When AlN (wurtzite, P63mc) is measured, the electron affinity is 1.9 eV (298 K). With DFT-PBEsol, we obtain for the (001) surface of AlN (space group Fm-3m) (10.1 Å film) an electron affinity of 1.44 eV.

With DFT-PBE, we obtain for the (0001) face of quartz-type GeO2 (thickness t = 5.8 Å) an electron affinity of 6.14 eV.

Calculations on a sheet of SbGaSe2Te (space group R3m) (1 layer) with DFT (LDA) (remark: doubtful) yield an electron affinity of 4.64 eV.

With DFT-r2SCAN, we obtain for the (1 0 0) face of HgCd2Mg2TeSe4 (space group C2, #5) (thickness t = 19.4 Å) (remark: doubtful: the cells may differ in a second way, such as a distortion that only some of them made, so their differences needn't come from the stated change) an electron affinity of 4.62 eV.

In the lab, the (110) surface of GaP (F-43m) shows an electron affinity of 3.74 eV ((110) face, photoemission ionisation energy less the band gap). With DFT-PBE, we obtain for the (1 1 0) face of GaP (thickness t = 7.8 Å) an electron affinity of 4.08 eV.

Calculations on the (1 0 0) face of BiSrO2I (space group Cmcm, #63) (thickness t = 5.9 Å) with DFT-r2SCAN yield an electron affinity of 3.42 eV.

With DFT-r2SCAN, we obtain for a two-dimensional crystal of PtMnSe4 an electron affinity of 5.13 eV.

With DFT-PBEsol, we obtain for a two-dimensional crystal of PtSnSe3S an electron affinity of 4.69 eV.

Calculations on a two-dimensional crystal of BN with HSEsol yield an electron affinity of 1.02 eV.

Calculations on the (0 0 1) face of ordered Ge0.5Sn0.5O2 (space group P2_1/c, #14) (thickness t = 10.3 Å) with DFT-PBE yield an electron affinity of 6.10 eV.

Calculations on a two-dimensional crystal of GeSe (-1% in-plane biaxial strain) with HSE03 (remark: doubtful) yield an electron affinity of 3.12 eV.

Calculations on a two-dimensional crystal of ordered SnS1.5Se0.5 (space group Cm, #8) (2L) with rev-vdW-DF2 (remark: doubtful) yield an electron affinity of 5.42 eV.

With DFT-PBEsol, we obtain for the (1 1 0) face of V2MgO6 (space group C2/m, #12) (thickness t = 9.8 Å) an electron affinity of 4.97 eV.

Measurements on AgCl (Fm-3m) find an electron affinity of 3 eV. With DFT-r2SCAN, we obtain for the (001) surface of rock-salt AgCl (space group Fm-3m) (8.4 Å film) an electron affinity of 4.13 eV.

Calculations on the (1 1 0) face of thortveitite-type In2Si2O7 (thickness t = 5.2 Å) with HSE06@PBE yield an electron affinity of 4.87 eV.

With DFT-HSE06, we obtain for a (001)-oriented slab of KI (t ≈ 10 Å, outermost K atoms replaced with Rb) an electron affinity of 1.21 eV.

With WC, we obtain for a sheet of 1T-HfSe2 (space group P-3m1) (4 layers) an electron affinity of 5.19 eV.

As measured, InSb (F-43m) has an electron affinity of 4.59 eV. Calculations on the (11-20) face of wurtzite InSb (space group P6_3mc, #186) (thickness t = 4.6 Å) with DFT-PBEsol yield an electron affinity of 3.70 eV.

Calculations on the (1 1 1) face of cubic Ag2O (space group Pn-3m, #224) (thickness t = 5.4 Å) with DFT-PBEsol yield an electron affinity of 4.68 eV.

With WC, we obtain for the (11-20) face of ZnBe3S2Se2 (space group R3m, #160) (thickness t = 5.4 Å) an electron affinity of 4.41 eV.

Calculations on the (11-20) face of BAlSb2 (space group R3m, #160) (thickness t = 8.1 Å) with PBE+D4 yield an electron affinity of 4.34 eV.

With DFT-PBEsol, we obtain for the (1 1 0) face of BiCoTi (space group F-43m, #216) (thickness t = 10.5 Å) an electron affinity of 4.03 eV.

With DFT (LDA), we obtain for a sheet of ScGe2SbS5 (space group P3m1) (1 layer) (remark: doubtful) an electron affinity of 5.75 eV.

With HSE06+D4, we obtain for a two-dimensional crystal of LiOH (space group P4/nmm, #129) (4L) an electron affinity of 0.72 eV.